When Cs2NaFeF6 (Fm-3m, no. 225) (-4.5% biaxial strain in the (001) plane) is calculated with GGA-PBEsol, the total magnetic moment per atom is 0.50 μB/atom. We ran PBE0@PBE on Pb2AlTaO6 (P4/mmm, no. 123) and found that its calculated band-gap energy is 3.53 eV. When BaCoCu9Si4 (C2/m, no. 12) is calculated with GGA-PBE, the heat of formation is -0.16 eV per atom. We ran LAK on PtPb (P63/mmc, no. 194) and found that its average DOS within approximately ±0.2 eV of the Fermi level is 0.496 states/eV per atom and its average vF is 7.611 10⁵ m/s. When Sn2SSe (P4/mmm, no. 123) is calculated with LDA, the heat of formation is -0.47 eV per atom. We ran PET-OMAD-S (machine-learned potential) on GaAl5N6 (Pm) and found that its heat of formation is -1.33 eV per atom. When ZrSi (F-43m, no. 216) (at 12 GPa) is calculated with GGA-PBEsol, the volume is 23.4 A^3/atom. Experiment gives ZrSi (Cmcm) at ambient pressure a volume of 17.49 Å³/atom (diffraction). We ran HSE on a sheet of HfSnMoS6 (remark: doubtful: the step to a band edge, which was taken from another method's bands, may not hold here) and found that its calculated direct gap Eg,dir is 0.585 eV.